Simulation summary

## CaCd₂ZnS₄ (No. 160)
PBEsol results
atomic volume: 24.5 Å³/atom

## CsSiS₃ (No. 2), under uniaxial strain of -0.75% in the [100] direction
PET-OMat-S (machine-learned potential) results
atomic volume: 29.2 Å³/atom

## Ba₂ZnO₃ (No. 71)
MACE-MPA-0 (machine-learned potential) results
atomic volume: 18.2 Å³/atom
expt.: Ba2ZnO3 (C2/c): volume = 17.36 Å³/atom (diffraction)

## Ti₂WAl₃ (No. 10)
r2SCAN results
atomic volume: 15.6 Å³/atom

## Cs3AgTe (P63/m)
r2SCAN results
atomic volume: 49.2 Å³/atom

## Ti₂W₂C₃ (No. 12)
r2SCAN results
atomic volume: 11.2 Å³/atom

## Sr₂PbO₄ (No. 139)
r2SCAN results
atomic volume: 16.2 Å³/atom
expt.: Sr2PbO4 (Pbam): volume = 15.47 Å³/atom (diffraction)

## Nb₃TiCN₂ (No. 71)
HSE06 results
atomic volume: 11.7 Å³/atom

## LiScAlBiO₆ (No. 146), under uniaxial strain of +3% in the [1-100] direction
AM05 results
atomic volume: 11.3 Å³/atom

## Co2SbAsS2 (P21), +1% uniaxial strain along [001]
PBEsol results
atomic volume: 15.0 Å³/atom

## PbGe₃Si (No. 44), under uniaxial strain of -3% in the [010] direction
PBEsol results
atomic volume: 25.1 Å³/atom

## K₂NaPO₄ (No. 82)
r2SCAN results
atomic volume: 15.5 Å³/atom

## gamma′-Ni₄N, (001) biaxial strain, ε = -2.4%
PET-OMat-S (machine-learned potential) results
atomic volume: 10.0 Å³/atom

## PS2 (C2)
optPBE-vdW results
atomic volume: 24.4 Å³/atom

## 6H-ZnS (No. 186)
HSE06 results
atomic volume: 20.0 Å³/atom
expt.: ZnS (8-layer polytype, P63mc): volume = 19.71 Å³/atom (diffraction)

## CaAu2AgZn2 (P-3m1), -1% biaxial strain in the (0001) plane
HSE06 results
atomic volume: 19.4 Å³/atom

## Ba₃Mg₂As₄ (No. 12)
PET-MAD-S 1.6 (machine-learned potential) results
atomic volume: 29.8 Å³/atom

## Ir₂ZnAl (No. 139)
N12 results
atomic volume: 13.4 Å³/atom

## InAl₃Sb₂P₂ (No. 156), under uniaxial strain of +0.5% in the [1-100] direction
HSE06 results
atomic volume: 26.1 Å³/atom

## Pt3Ag2Cu (P-3m1), -2% uniaxial strain along [11-20]
HSE06 results
atomic volume: 15.1 Å³/atom

## FrAuS (No. 63)
PBEsol results
atomic volume: 37.9 Å³/atom

## Ca₆PtAg (No. 38)
r2SCAN+SOC results
atomic volume: 32.4 Å³/atom

## Mg3Pd4In2 (P-3m1)
BEEF-vdW results
atomic volume: 17.9 Å³/atom

## Ca2In2S5 (P-3m1), -0.8% biaxial strain in the (0001) plane
HSE06+D3 results
atomic volume: 25.0 Å³/atom